1. L12 Pt3Y, +2% equibiaxial strain in (001), other strain components zero: PET-OMAD-S (machine-learned potential) (remark: without LO-TO splitting) maximum zone-center phonon frequency (no LO-TO splitting) 184 cm^-1
2. HgZnSeTe (R3m, #160): Stillinger-Weber (force field) (remark: without LO-TO splitting) maximum zone-center phonon frequency (no LO-TO splitting) 306 cm^-1
3. HgMgS2 (P-4m2, #115): PET-MAD-S 1.6+D3(BJ) (machine-learned potential) (remark: without LO-TO splitting) maximum zone-center phonon frequency (no LO-TO splitting) 359 cm^-1
4. CsCl-type SiRu (Pm-3m, #221): DFT (PBEsol) (remark: without LO-TO splitting) maximum zone-center phonon frequency (no LO-TO splitting) 240 cm^-1
5. InBP2 (R-3m, #166): MACE-MPA-0 (machine-learned potential) (remark: without LO-TO splitting) maximum zone-center phonon frequency (no LO-TO splitting) 307 cm^-1
6. rubidium bromide (Fm-3m, #225), in the unit cell of KBr: DFT (r2SCAN) (remark: without LO-TO splitting) maximum zone-center phonon frequency (no LO-TO splitting) 120 cm^-1; vs measured: RbBr (Fm-3m): highest zone-centre phonon = 88 cm⁻¹ (film, far-infrared transmission)
7. tetragonal rutile tin(IV) oxide: DFT (PBEsol) (remark: without LO-TO splitting) maximum zone-center phonon frequency (no LO-TO splitting) 733 cm^-1; vs measured: highest zone-centre phonon = 777 cm⁻¹ (rutile, single crystal, B2g mode)
8. SnSi3 (P-4m2): DFT (PBEsol) (remark: without LO-TO splitting) maximum zone-center phonon frequency (no LO-TO splitting) 453 cm^-1
9. vacancy-ordered double perovskite Cs2SnCl6 (Fm-3m), +1% biaxial strain in the (001) plane: DFT (PBEsol) (remark: without LO-TO splitting) maximum zone-center phonon frequency (no LO-TO splitting) 295 cm^-1; vs measured: unstrained Cs2SnCl6 (vacancy-ordered double perovskite, Fm-3m): highest zone-centre phonon = 308 cm⁻¹ (powder, Raman spectroscopy)
10. alpha-Ta2C (P-3m1): DFT (PBEsol) (remark: without LO-TO splitting) maximum zone-center phonon frequency (no LO-TO splitting) 667 cm^-1
11. CdAg2S2 (P-3m1): DFT (PBEsol) (remark: without LO-TO splitting) maximum zone-center phonon frequency (no LO-TO splitting) 252 cm^-1
12. Ta2Re3 (R-3m): DFT (PBEsol) (remark: without LO-TO splitting) maximum zone-center phonon frequency (no LO-TO splitting) 200 cm^-1
13. AlBPSb (P3m1, #156): DFT (PBEsol) (remark: without LO-TO splitting) maximum zone-center phonon frequency (no LO-TO splitting) 660 cm^-1
14. VWGeSi3 (P4mm, #99): PET-OMat-S (machine-learned potential) (remark: without LO-TO splitting) maximum zone-center phonon frequency (no LO-TO splitting) 382 cm^-1
15. antifluorite dilithium sulfide (Fm-3m, #225): DFT (PBEsol) (remark: without LO-TO splitting) maximum zone-center phonon frequency (no LO-TO splitting) 387 cm^-1; vs measured: highest zone-centre phonon = 373 cm⁻¹ (powder, Raman spectroscopy)
16. Cu3Pt2 (P-3m1, #164): DFT (r2SCAN) (remark: without LO-TO splitting) maximum zone-center phonon frequency (no LO-TO splitting) 253 cm^-1
17. CaCAs2 (R-3m, #166): DFT (PBEsol) (remark: without LO-TO splitting) maximum zone-center phonon frequency (no LO-TO splitting) 1106 cm^-1
18. tetragonal barium dioxide: DFT (PBEsol) (remark: without LO-TO splitting) maximum zone-center phonon frequency (no LO-TO splitting) 915 cm^-1; vs measured: highest zone-centre phonon = 843 cm⁻¹ (powder, Raman)
19. rock-salt niobium(IV) carbide, +1.2% [110] uniaxial strain: DFT (PBEsol) (remark: without LO-TO splitting) maximum zone-center phonon frequency (no LO-TO splitting) 546 cm^-1; vs measured: unstrained NbC (Fm-3m): zone-centre TO phonon = 17 THz, or 567 cm⁻¹ (zone-centre optical mode, TO and LO not distinguished)
20. Cu2TaTi (P-6m2, #187): SevenNet-0 (machine-learned potential) (remark: without LO-TO splitting) maximum zone-center phonon frequency (no LO-TO splitting) 216 cm^-1
21. PbSb2O6-type SrSb2O6 (P-31m): DFT (PBE) (remark: without LO-TO splitting) maximum zone-center phonon frequency (no LO-TO splitting) 616 cm^-1
22. rutile zinc(II) fluoride (P42/mnm, #136), under 9 GPa pressure: DFT (PBEsol) (remark: without LO-TO splitting) maximum zone-center phonon frequency (no LO-TO splitting) 570 cm^-1; vs measured: ZnF2 (P42/mnm) at ambient pressure: highest zone-centre phonon = 522 cm⁻¹ (polarized Raman scattering at room temperature)
23. PtMo (Pmma, #51): PET-OMAD-S (machine-learned potential) (remark: without LO-TO splitting) maximum zone-center phonon frequency (no LO-TO splitting) 221 cm^-1
24. HgZnSSe (R3m): Stillinger-Weber (force field) (remark: without LO-TO splitting) maximum zone-center phonon frequency (no LO-TO splitting) 425 cm^-1
25. vacancy-ordered double perovskite cesium hexabromotellurate(IV) (Fm-3m, #225): DFT (PBEsol) (remark: without LO-TO splitting) maximum zone-center phonon frequency (no LO-TO splitting) 193 cm^-1
26. TiNbC (P3m1): DFT (r2SCAN) (remark: without LO-TO splitting) maximum zone-center phonon frequency (no LO-TO splitting) 612 cm^-1
27. AlCo2Mo (P4/mmm, #123): DFT (r2SCAN) (remark: without LO-TO splitting) maximum zone-center phonon frequency (no LO-TO splitting) 366 cm^-1
28. zinc-blende mercury(II) selenide, under 6 GPa pressure: DFT (PBEsol) (remark: without LO-TO splitting) maximum zone-center phonon frequency (no LO-TO splitting) 154 cm^-1; vs measured: HgSe (F-43m) at ambient pressure: highest zone-centre phonon = 133 cm⁻¹ (90 K, Raman scattering)
29. HfTiCP (P4/mmm, #123): SevenNet-0 (machine-learned potential) (remark: without LO-TO splitting) maximum zone-center phonon frequency (no LO-TO splitting) 446 cm^-1
30. InAl2P2N (P3m1): PET-OMAD-S (machine-learned potential) (remark: without LO-TO splitting) maximum zone-center phonon frequency (no LO-TO splitting) 675 cm^-1
31. titanium nickel stannide (F-43m, #216), in the unit cell of HfNiSn: DFT (PBE) (remark: without LO-TO splitting) maximum zone-center phonon frequency (no LO-TO splitting) 196 cm^-1; vs measured: unstrained TiNiSn (F-43m): highest zone-centre phonon = 255 cm⁻¹ (Raman spectroscopy)
32. D022 NbPd3 (I4/mmm): PET-OMAD-S (machine-learned potential) (remark: without LO-TO splitting) maximum zone-center phonon frequency (no LO-TO splitting) 202 cm^-1